## PtB [P-3m1]
SevenNet-0 (machine-learned potential) results
remark: doubtful: it relaxed to a cell whose proportions differ from the given one's by over 8%
volume: 12 Å³ per atom
experiment: PtB (P63/mmc): volume = 9.91 Å³/atom (diffraction)

## Cu4Ca3Sr [P3m1]
GGA-PBEsol results
volume: 27 Å³ per atom

## ZrMn6AlIn3Sn2 [P-6m2]
GGA-PBEsol results
volume: 16 Å³ per atom

## NbTaO5 [P2_1/m]
r²SCAN results
volume: 14 Å³ per atom

## Ta3Ir4Al [P4/mmm]
r²SCAN results
volume: 15 Å³ per atom

## Rh5NiMnTa [Pmmm]
MACE-MPA-0 (machine-learned potential) results
volume: 14 Å³ per atom

## Ca6IrAg5 [Cmmm]
r²SCAN results
volume: 24 Å³ per atom

## Pd8Mo [I4/mmm]
MACE-MPA-0 (machine-learned potential) results
volume: 15 Å³ per atom